Simulation summary

potassium iodate (KIO<sub>3</sub>) (space group Pnma)
functional: r2SCAN
atomic volume: 19 Å3/atom
measured: KIO3 (P1): volume = 17.76 Å³/atom (diffraction)

GaSc (space group Pm-3m)
functional: r2SCAN
solar-weighted absorptance of a planar surface: 42 %
Q<sub>LSP</sub> (−ε′/ε″) at 555 nm: 0.11
R(555 nm): 58 %
visible light transmission (VLT) at 10 nm film thickness: 18 %
reflectance difference between polarizations at 555 nm: 0 points
intermediate principal plasma energy normalized to the largest: 1

InSrN (space group P4/nmm)
functional: r²SCAN+rVV10
atomic volume: 21 Å3/atom

LaOBr3 (space group Cmc21)
functional: r²SCAN+rVV10
atomic volume: 29 Å3/atom

LaCN<sub>2</sub>F (space group Cmcm)
functional: HSE06
total magnetic moment per atom: 0.0 μ_B/atom

Hg<sub>3</sub>Li (space group P6<sub>3</sub>/mmc)
functional: r²SCAN+rVV10
spin polarization of the current (negative for minority spin): 0.0 %
√⟨v_F²⟩: 11.75 10⁵ m/s
minimum plasma energy ħω_p over all directions: 6.27 eV
ρ × λ: 12.8 10⁻¹⁶ Ω m²
ρ × λ (best axis): 10.1 10⁻¹⁶ Ω m²
highest ρλ among the transport axes: 14.8 10⁻¹⁶ Ω m²

Li2AlF5 (space group C2/m)
functional: r²SCAN, from the elastic constants
polycrystalline longitudinal sound velocity: 6.09 km/s
polycrystalline transverse sound velocity: 3.50 km/s
elastic Debye temperature: 512 K

KBC<sub>4</sub>N<sub>4</sub> (space group I4<sub>1</sub>/a)
functional: r2SCAN
calculated band-gap energy: 6.7 eV

NiCo<sub>3</sub>Zr<sub>5</sub> (space group I4mm)
functional: r2SCAN
crystal density: 7.40 g/cm^3
energy above the convex hull of competing phases: 36 meV per atom
cohesive energy: 5.53 eV atom⁻¹
D(E<sub>F</sub>): 0.70 per eV per atom